Simulation summary

Compound & Symmetry & observed & Method & Volume per atom [Å³ per atom] \\
\hline
CaNiPtO$_4$ & Imma, #74 & - & r2SCAN+U & 12.4 \\
beta-Pb$_3$(PO$_4$)$_2$ & - & Pb3(PO4)2 (C2/c): volume = 13.94 Å³/atom (298 K, diffraction) & r2SCAN+rVV10 & 13.3 \\
BaRuZn$_2$Ge & P4/mmm, #123 & - & DFT (r2SCAN) & 22.7 \\
Ba$_4$Au$_3$Bi & I4/mmm, #139 & - & DFT (r2SCAN) & 34.3 \\
Eu2ZnO2BrCl & I4mm & - & DFT (r2SCAN) & 18.7 \\
NaMgAsO$_4$ & Pnma, #62 & - & DFT (r2SCAN) & 11.9 \\
Hf$_2$Zr$_4$Sn$_3$C$_3$ & C2/c, #15 & - & DFT (r2SCAN) & 17.8 \\
TbPtSi & Pnma, #62 & volume = 18.48 Å³/atom (diffraction) & DFT (r2SCAN) & 18.7 \\